DFT results

1. TiWMoAl5 (P4/mmm): DFT-LDA (remark: doubtful: it includes the strain energy of another functional's geometry) formation enthalpy -0.19 eV/atom
2. L10 PtZn (P4/mmm), at 5 GPa: GGA-PBEsol (remark: without LO-TO splitting) maximum zone-center phonon frequency (no LO-TO splitting) 219 1/cm
3. NbAs (I4₁md), at p = 10 GPa: PET-OMAD-S (machine-learned potential) Hill shear modulus 86.75 GPa, E_Hill 227.7 GPa, C11 301.7 GPa, C12 196.0 GPa, C13 150.9 GPa, C33 246.0 GPa
4. zinc-blende ZnSe (F4̄3m), (001) biaxial strain, ε = +1.6%: GGA-PBE (remark: doubtful) mean in-plane normal stress in the tension-positive convention 1.134 GPa
5. TiAg (P4/nmm), constrained to the TiCd lattice: GGA-PBEsol c-axis resistivity–mean free path product 15.67 10⁻¹⁶ Ω m²
6. KTaO₃ (Pm3̄m), (001) biaxial strain, ε = -1%: GGA-PBEsol (remark: without LO-TO splitting) maximum zone-center phonon frequency (no LO-TO splitting) 570 1/cm [experiment: unstrained KTaO3 (Pm-3m): highest zone-centre phonon = 543 cm⁻¹ (powder, 300 K, infrared reflectivity)]
7. Nb₂Zr₂CN (P4mm): GGA-PBEsol bulk resistivity at room temperature 53.7 μΩ cm
8. ordered AlAs₀.₅Sb₀.₅ (P4̄m2): GGA-PBEsol average volume per atom 26.0 Å³/atom